Simulation summary

Task: estimate the TM result for AgCuIn in I4mm.
Answer: volume per atom 16.4 Å3/atom

Task: estimate the SevenNet-0 (machine-learned potential) result for cubic Sc-Pd-Ni compound ScPdNi$_4$ in F$\bar{4}$3m (+3% uniaxial strain along [110]).
Answer: total energy per atom referenced to zero strain 4.664 meV atom⁻¹ and uniaxial stress (+ tensile, − compressive) 3.823 GPa

As measured, N2 (Pa-3) has an optical gap of 8.5 eV (film, 6 K, VUV absorption).
Task: estimate the rev-vdW-DF2 result for orthorhombic N in Cmcm.
Answer: calculated E$_g$^dir 6.934 eV

Task: estimate the PBEsol result for anti-ThCr2Si2-type Er$_2$BiO$_2$ in I4/mmm.
Answer: formation energy per atom -2.58 eV/atom